Computed values

Compound, Space group, Theory, Volume [Å³ per atom], experimental value
LiYGa4, P-6m2, DFT-PBE, 18.8, volume 18.48 Å³/atom (diffraction)